MACE-MPA-0 (machine-learned potential) predicts that ordered Hf₀.₅Zr₀.₅Mg₂ (Immm) has a B_0 of 57 GPa.

DFT (r2SCAN) gives BaPtIrGa2 (I-4m2) a theoretical density of 10.50 g/cm^3, an average nearest-neighbor distance ⟨d_NN⟩ of 2.680 Å, a length of lattice vector a of 4.300 Å, a c of 11.36 Å and an average distance from the Ga site to its 4 nearest neighbors of 2.494 Å.

vdW-DF-cx predicts that VTiNbS6 (Cm) has a near-Fermi-level density of states (DOS, window half-width ≈ 0.2 eV) of 0.565 states/eV per atom, a spin polarisation near the Fermi level of -0.11 % and a largest on-site spin moment of 0.951 μB.

M11-L predicts that L12 Pt₃Ag (Pm-3m) (under uniaxial strain of +2.25% in the [111] direction) (remark: doubtful: the k-mesh, or the interpolation on it, may be too coarse) has a near-Fermi-level density of states (DOS, window half-width ≈ 0.2 eV) of 0.790 states/eV per atom.

Experiment gives Nb (Im-3m) a volume of 18.56 Å³/atom (diffraction). r²SCAN-L gives Nb (R-3m) a V/N of 18.7 Å^3/atom.

DFT-PBEsol gives LiInGa₄Se₈ (P-42m) a theoretical density of 4.951 g/cm^3, an average nearest-neighbor distance ⟨d_NN⟩ of 2.447 Å, a length of lattice vector a of 5.465 Å, a c of 11.59 Å and an average distance from the Li site to its 4 nearest neighbors of 2.527 Å.

Measurements on unstrained CoPd (Fm-3m) find a saturation moment per atom of 1.16 μB (extrapolated to 0 K and infinite field, magnetic induction). SCAN predicts that CoPd (Pm-3m) (in the CoNi lattice) has a total magnetic moment per atom of 1.14 μB/atom.

rev-vdW-DF2 predicts that PtSnSe₃ (C2/m) ([100], [010] shear strain component = +1.8%) has a harmonic average of the effective mass of holes over crystal directions of 1.292 m0, an E_strain of 0.185 meV per atom and a shear component of the stress tensor of 0.124 GPa.

SevenNet-0 (machine-learned potential) predicts that WCo₂Al₃ (P4/mmm) (remark: doubtful: it relaxed to a cell whose proportions differ from the given one's by over 8%) has a lowest Γ-point phonon frequency excluding acoustic modes (imaginary reported as negative) of 91.02 cm-1.

DFT-PBEsol gives Ni₃Pd (Imm2) a theoretical density of 10.12 g/cm^3, an average nearest-neighbor distance ⟨d_NN⟩ of 2.493 Å, a length of lattice vector a of 2.575 Å, a length of lattice vector b of 8.281 Å, a c of 4.350 Å and an average distance from the Ni site to its 12 nearest neighbors of 2.539 Å.

PBEsol+D3 gives C₅H₄P₂O₃Te₂ (P-1) a harmonic average of the effective mass of holes over crystal directions of 1.263 m0.

hybrid DFT (HSE06) predicts that SiSe2 (P21/c) has a minimum first-shell coordination distance d_min of Se of 2.277 Å and a maximum first-shell Se–neighbour separation r_max of 2.299 Å.

r²SCAN+rVV10 predicts that K₃GaH₂F₄ (C2/m) has an average electron effective mass of 1.16 m0.

hybrid DFT (HSE06) gives KFeF₆ (R-3) (remark: doubtful: the result may have an error that comes from the set-up or the analysis) an optical transition energy (median) of 7.393 eV.

rev-vdW-DF2 gives ordered MnSn₀.₅Ge₀.₅ (I4mm) (biaxially strained by +3% in the (001) plane) a near-Fermi-level density of states (DOS, window half-width ≈ 0.2 eV) of 0.887 states/eV per atom and an avg. Fermi velocity v_F of 1.313 10⁵ m/s.

DFT (r2SCAN) gives Li₃NbS₂Se₂ (Cmm2) (biaxially strained by +0.8% in the (100) plane) a theoretical minimum vertical band gap of 3.066 eV.

PBEsol+DMFT gives W₃Mo₄ (Fmm2) (under uniaxial strain of -0.8% in the [001] direction) a largest lasting magnetic moment of any d shell in the paramagnetic regime of 0.087 μB, a largest instantaneous d-electron local moment of 1.750 μB and a quasiparticle mass enhancement of 1.065.

PET-OMat-S (machine-learned potential) predicts that Ga2STe2 (Imm2) has an arithmetic mean of the Voigt and Reuss shear moduli of 15.47 GPa, a Young's modulus (Voigt–Reuss–Hill average) of 37.21 GPa, a Poisson's ratio (Hill) of 0.203, a speed of sound (longitudinal, polycrystalline) of 2.972 km s⁻¹, a transverse sound velocity v_t of the polycrystalline aggregate of 1.815 km s⁻¹ and a Debye temperature from elastic wave velocities of 191.7 K.

LAK gives TiIn₂AlO₆ (R3) (biaxially strained by +1% in the (0001) plane) a near-Fermi-level density of states (DOS, window half-width ≈ 0.2 eV) of 0.437 states/eV per atom, a spin polarisation near the Fermi level of 94.60 % and a largest on-site spin moment of 0.804 μB.

DD-RSH-CAM gives Al₂SSe₂ (Cc) (under uniaxial strain of +1% in the [001] direction) a theoretical VBM–CBM gap of 4.15 eV.

DFT (LDA) predicts that LiNbO3-type TiMnO₃ (biaxially strained by -1.6% in the (0001) plane) has a total magnetic moment per atom of 0.00 μB/atom.

hybrid DFT (HSE06) predicts that Ca₂MoO₅ (C2) (biaxially strained by -1.5% in the (001) plane) has a theoretical VBM–CBM gap of 4.58 eV.

MACE-MPA-0 (machine-learned potential) gives LaY₂O₄I (P4/mmm) a V/N of 19.4 Å^3/atom.

DFT (r2SCAN) gives FeIrMnGa (F-43m) a total magnetic moment per atom of 1.74 μB/atom.